DFT results

Y$_2$InN$_3$ (yttrium indium nitride) in P$\bar{3}$m1, no. 164; PBEsol on HSE06 bands + SOC; electron mobility at 300 K (mean over directions): 196.2 cm²/(V s); electron mobility at 300 K (in the basal plane): 205.2 cm²/(V s); electron mobility at 300 K (along c): 178.4 cm²/(V s)
antifluorite Rb$_2$S; GW (G₀W₀@PBE); computed smallest direct gap: 4.016 eV
Li$_3$Sb (lithium antimonide) in Fm$\bar{3}$m, no. 225, ε_[110] = +0.8%, uniaxial; HSE06@PBE; computed smallest direct gap: 3.141 eV [expt.: Li3Sb (Fm-3m): smallest direct gap = 3.1 eV (film, optical)]
2H-SiC, +1.6% (0001) biaxial strain; PBEsol; lattice constant a: 3.127 Å; lattice constant c: 5.034 Å; density: 3.124 g/cm³; mean distance to the nearest neighbour: 1.902 Å; shortest distance from C to its first shell of neighbours: 1.902 Å; longest distance from C to its first shell of neighbours: 1.907 Å [expt.: unstrained SiC (2H wurtzite, P63mc): density = 3.2 g/cm³ (single crystal, X-ray density, X-ray diffraction); unstrained SiC (2H, P63mc): a = 3.08 Å (approximate value)]
Pt$_2$GeSi in P4mm, no. 99; r2SCAN; energy of formation: -0.47 eV per atom
α-Pd$_3$Nb, +2.4% shear, axes [001] and [110]; PBEsol; density of states within about 0.2 eV of the Fermi level: 0.464 states/eV per atom; mean Fermi velocity: 4.588 10⁵ m/s; energy relative to the unstrained cell: 3.300 meV/atom; shear stress: 2.952 GPa
intermetallic AgIr$_3$ in Pm$\bar{3}$m, no. 221; r2SCAN; computed band gap: 0.00 eV
LiZnP in F-43m; PET-OMat-S+D3(BJ) (machine-learned potential) (remark: without LO-TO splitting); top optical phonon: 397 cm⁻¹ [expt.: highest zone-centre phonon = 363 cm⁻¹ (Raman scattering)]